At the optB88-vdW level, WZnSi2 [I-4m2] shows a formation enthalpy of 0.34 eV per atom.
According to r²SCAN, Ba2Pd4Sn3Bi [P-4m2] has an a-axis lattice constant of 4.799 Å, a lattice constant c of 10.89 Å, a D_calc of 8.379 g/cm3 and a mean distance to the closest neighbouring atom of 2.907 Å.
According to PET-OMat-S (machine-learned potential), CaScPd2As2 [P-3m1] has an elastic stiffness coefficient c44 of 26.79 GPa, a Poisson's ratio (Voigt–Reuss–Hill average) of 0.345, a longitudinal acoustic velocity (polycrystalline average) of 4.316 km s⁻¹, an aggregate shear-wave velocity VS of 2.100 km s⁻¹ and a Debye characteristic temperature from elastic data of 261.0 K.
At the GGA-PBEsol level, CrTiSiC3 [P3m1] (on the lattice of WTiSiC3) shows a total magnetic moment per atom of 0.30 μB per atom.
In the lab, C8H5ClN4 (P-1) at ambient pressure shows a volume of 11.48 Å³/atom (187 K, diffraction). According to rVV10, C8H5ClN4 [P-1] (at 4.5 GPa) has a V/N of 9.0 Å3/atom.
According to PET-OMAD-S (machine-learned potential), Ga2AlAs2Sb [P3m1] (remark: without LO-TO splitting) has a top zone-centre optical mode of 357 cm⁻¹.
At the SevenNet-l3i5 (machine-learned potential) level, AuScTe2 [I-42d] shows a V/N of 34.1 Å3/atom.
At the HSE level, Sn3Se4 [C2/m] (-3% biaxial strain in the (001) plane) shows a density of states N(E) averaged over approximately EF ± 0.2 eV of 0.292 states/eV per atom.